Computed values

| Compound | Space group | Case | observed | Theory | Remark | Theoretical electronic band gap [eV] |
|---|---|---|---|---|---|---|
| VCr2AlO6 | R3 | +1% equibiaxial strain in (0001) | - | HSEsol | not the ground state | 3.11 |
| LaCoO3 | Imma | spins ferromagnetic | LaCoO3 (R-3c): band gap 0.3 eV (at an unstated temperature, by optical conductivity) | LDA (VWN) | - | 0.00 |
| TiS2 | P-3m1 | +2.4% biaxial strain in the (0001) plane | unstrained TiS2 (C6 (CdI2 type), P-3m1): optical gap 0.7 eV (298 K, near-stoichiometric, slightly Ti-rich) | LDA | - | 0.00 |
| SrBi2O4 | - | 2D sheet, +1.5% equibiaxial in-plane strain | - | GGA-PBE | - | 2.80 |
| PbZnSSe | P3m1 | - | - | HSE | - | 1.21 |
| tetragonal barium titanate | - | under uniaxial strain of -1% in the [001] direction | unstrained BaTiO3 (tetragonal, P4mm): band gap 3.3 eV | HSE | - | 3.22 |
| Sn3SiO8 | C2/m | - | - | LDA (VWN) | - | 1.33 |
| osmium diselenide (OsSe2) | Pnnm | - | - | GW (G₀W₀@PBE) | - | 0.28 |
| Sb4SeTe5 | Cm | at p = 1 GPa | - | HSEsol | - | 0.34 |
| wurtzite magnesium oxide | P6_3mc | - | MgO (phase not stated): band gap 7.8 eV (bulk value, approximate) | GW (G₀W₀@PBE) | - | 5.63 |
| aluminum arsenide (AlAs) | - | at p = 6 GPa | AlAs (F-43m) at ambient pressure: band gap 2.2 eV (0 K) | HSE06@PBE | - | 2.03 |
| Pb2ZrHfO6 | P4mm | - | - | TASK | - | 3.59 |
| In5Ga3P3Sb5 | Pm | - | - | r²SCAN+D4 | - | 0.00 |
| indium (In) | I-43m | - | In (I4/mmm): band gap 0 eV (a metal, no gap) | GGA-PBE | - | 0.00 |
| C | Fd-3m | +4.5% uniaxial strain along [001] | unstrained C (diamond, Fd-3m): band gap 5.47 eV | non-SCC DFTB (tight binding) | - | 6.88 |
| GaScAl2O6 | Imm2 | - | - | AM05 | - | 2.72 |
| W2S3Te | P3m1 | - | - | HSEsol | - | 0.88 |
| Ta2Ti2Si3Ge | Pm | on the lattice of W2Ti2Si3Ge | - | GGA-PBEsol | - | 0.00 |
| Al4AsSb3 | R3m | +3% biaxial strain in the (0001) plane | - | PBE0 | - | 1.32 |
| Sr2TiMoO6 | I4/m | - | - | rSCAN | - | 0.00 |
| cubic strontium stannate | Pm-3m | - | SrSnO3 (Pnma): band gap 4.16 eV | HSE06@PBE | - | 3.13 |
| NaLiClBr | R3m | at p = 1 GPa | - | GW (G₀W₀@PBE) | - | 7.11 |
| stannite-type Cu2HgSiTe4 | - | under uniaxial strain of +0.75% in the [110] direction | - | PW91 | - | 0.00 |
| low quartz (silica) | - | -0.5% equibiaxial strain in (0001) | unstrained SiO2 (quartz, P3121): band gap 9.0 eV (approximate) | GGA-PBE | - | 6.12 |
| bismuth oxyselenide (Bi2O2Se) | I4/mmm | -0.8% equibiaxial strain in (001) | - | HSE06@PBE | - | 1.31 |
| Mg2AlVO6 | Cc | - | - | GGA-PBE | - | 3.02 |
| ferroelectric sodium nitrite | - | -2.4% equibiaxial strain in (100) | unstrained NaNO2 (Imm2): optical gap 3.14 eV (293 K) | GW (G₀W₀@PBE) | - | 6.54 |
| RuPdNi2Si4 | Pm | under uniaxial strain of +1.5% in the [010] direction | - | GGA-PBEsol | - | 0.00 |
| wurtzite gallium arsenide | - | - | GaAs (phase not stated): band gap 1.43 eV (low-temperature grown) | HSE06@PBE | - | 0.83 |
| SnGe | I-4m2 | at p = 2 GPa | - | PBEsol+SOC | - | 0.00 |
| PtNiGe2 | Pmn21 | +1% biaxial strain in the (001) plane, other dimensions held | - | WC | - | 0.00 |
| Ge2ZrTiO6 | R3m | under uniaxial strain of +2.4% in the [0001] direction | - | rSCAN | - | 2.68 |